Task: estimate the GGA-PBE result for GeSiO4 (Cmmm, no. 65).
Answer: hole mass (harmonic mean over directions) 1.327 m_e, shear modulus (Hill average) 158.6 GPa, Young's modulus (Hill average) 391.2 GPa, Poisson's ratio (Hill average) 0.233 and longitudinal speed of sound in a polycrystal 9.449 km/s

Q: What does MS2 give for SbO2 (Fm-3m, no. 225) (remark: doubtful: it includes the strain energy of another functional's geometry)?
A: The energy relative to the C2/c structure is 431.0 meV/atom.

Task: estimate the GGA-PBEsol result for matlockite-type BaFI (P4/nmm, no. 129) (uniaxial [100] strain of -0.8%).
Answer: lowest optical phonon at the zone centre (negative if imaginary) 65.90 cm⁻¹, mean electronic relative permittivity 3.907 and long-wavelength refractive index (mean over directions) 1.977

Task: estimate the GGA-PBE result for Ta2NbCN2 (Cm, no. 8) (Cm-type order, 44% pairs of dissimilar atoms).
Answer: density 11.61 g/cm³, mean distance to the nearest neighbour 2.095 Å, lattice constant a 10.52 Å, lattice constant b 5.878 Å, lattice constant c 5.299 Å and β of the conventional cell 120.2 °

Q: What does MACE-MPA-0 (machine-learned potential) give for B6AsSb5 (Cm, no. 8) (remark: without LO-TO splitting)?
A: The top optical phonon is 487 cm-1.

Task: estimate the GFN1-xTB (tight binding) result for Ga2PAs (P3m1, no. 156).
Answer: volume 23.2 Å³/atom

Experimentally, MgTe (P63mc) has a volume of 32.42 Å³/atom (diffraction).
Q: What does GGA-PBEsol give for wurtzite MgTe (P63mc)?
A: The volume is 33.4 Å³/atom.

Task: estimate the PBE+D3(BJ) result for HfSnSSe3 (P3m1, no. 156) (biaxial ε∥ = +1%, (0001) plane).
Answer: volume 24.5 Å³/atom

Q: What does GGA-PBEsol give for Ba4Ti3O10 (Cmce, no. 64)?
A: The longest distance from Ba to its first shell of neighbours is 2.874 Å.

In experiments on SrO (NaCl type, Fm-3m), the smallest direct gap is 5.79 eV (single crystal, 2 K, direct gap at X point).
Task: estimate the DFT-LDA result for SrO (P6_3/mmc, no. 194) (input structure: wurtzite (B4)).
Answer: calculated smallest direct gap 2.595 eV

When unstrained ZnO (P63mc) is measured, the volume is 11.80 Å³/atom (diffraction).
Q: What does rigid-ion Morse (force field) give for B1 ZnO (biaxial ε∥ = +0.8%, (001) plane)?
A: The volume is 9.1 Å³/atom.

Q: What does r2SCAN meta-GGA give for a 2D form of Ga2TeSe (remark: doubtful)?
A: The ionization energy is 5.80 eV.

Task: estimate the r2SCAN meta-GGA result for WMo3N4 (P6_3mc, no. 186) (P = 5 GPa).
Answer: density of states within about 0.4 eV of the Fermi level 0.366 states/eV per atom

Task: estimate the WC result for MnFeCo3Pd3 (P4mm).
Answer: density of states within about 0.2 eV of the Fermi level 0.952 states/eV per atom, spin polarisation near the Fermi level -62.48 % and largest spin moment on one atom 3.634 μB

In the lab, unstrained BN (hexagonal, AA' stacking, P63/mmc) shows a highest zone-centre phonon of 1366 cm⁻¹ (Raman spectroscopy).
Q: What does GGA-PBE give for wurtzite BN (biaxial ε∥ = +1%, (0001) plane) (remark: without LO-TO splitting)?
A: The top optical phonon is 1102 cm-1.

Task: estimate the PET-MAD-S 1.6 (machine-learned potential) result for Al4As3PO16 (I-4) (-1.5% uniaxial strain along [001]).
Answer: volume 16.2 Å³/atom